Within rVV10, Au3SF2 (Immm) (+0.8% uniaxial strain along [100]) is found to have a volume of 17.7 Å³/atom.
Pd9InSb2 (P-3m1) was studied in HSE, where its volume equals 16.0 Å³/atom.
Sn2Si2Ge (R3m) was studied in r2SCAN+SOC, where its volume equals 26.3 Å³/atom.
Within PET-OMat-S (machine-learned potential), ordered TaGe0.25Sn0.75 (#215) is found to have a volume of 29.6 Å³/atom.
CdPbSnS3 (#31) was studied in rev-vdW-DF2, where its volume equals 24.9 Å³/atom.
Within HSE, BaCaMg (I4mm) (+1% biaxial strain in the (110) plane) is found to have a volume of 43.6 Å³/atom.
Within PET-MAD-S 1.6 (machine-learned potential), ordered In0.25Ga0.75N (#160) is found to have a volume of 12.4 Å³/atom.
In the lab, Cu3N (Pm-3m) shows a volume of 13.87 Å³/atom (diffraction). cubic cuprous nitride was studied in GGA-PBEsol, where its volume equals 13.4 Å³/atom.
Within LDA, Pb3Ge4S3Se4 (#160) is found to have a volume of 22.7 Å³/atom.
V6CN2 (P-31m) was studied in HISS+SOC, where its volume equals 10.1 Å³/atom.
YCuOSe (#129) (pressurized to 5 GPa) was studied in Hartree-Fock, where its volume equals 17.4 Å³/atom.
Within LDA, Ag2CuAsS4 (#121) is found to have a volume of 20.1 Å³/atom.
Fe2AlGa3 (C2) was studied in r²SCAN, where its volume equals 13.5 Å³/atom.
LuSeF (P-6m2) was studied in rev-vdW-DF2, where its volume equals 17.3 Å³/atom.
AgY2AsTe2 (#119) was studied in GGA-PBEsol, where its volume equals 34.5 Å³/atom.
Ca2ScTaO6 (#123) was studied in r²SCAN, where its volume equals 12.9 Å³/atom.
As measured, CuInSe2 (I-42d) at ambient pressure has a volume of 24.29 Å³/atom (diffraction). alpha-copper indium diselenide (pressurized to 4 GPa) was studied in MS0, where its volume equals 23.1 Å³/atom.
Within r²SCAN, YRuPO (#129) is found to have a volume of 15.6 Å³/atom.
Within MACE-MPA-0 (machine-learned potential), ScAlTa2O8 (P2/m) is found to have a volume of 11.4 Å³/atom.
InGaPSb (#25) (-1.5% [100] uniaxial strain) was studied in GGA-PBEsol, where its volume equals 26.6 Å³/atom.
BeHg3S4 (#121) was studied in HISS, where its volume equals 22.0 Å³/atom.
Ga3BAsSb2P (#6) was studied in GGA-PBEsol, where its volume equals 21.9 Å³/atom.
KRbLaYTe3S (Pm) was studied in GGA-PBEsol, where its volume equals 34.8 Å³/atom.
Within PET-OMat-S+D3(BJ) (machine-learned potential), RhBiS (#198) is found to have a volume of 19.3 Å³/atom.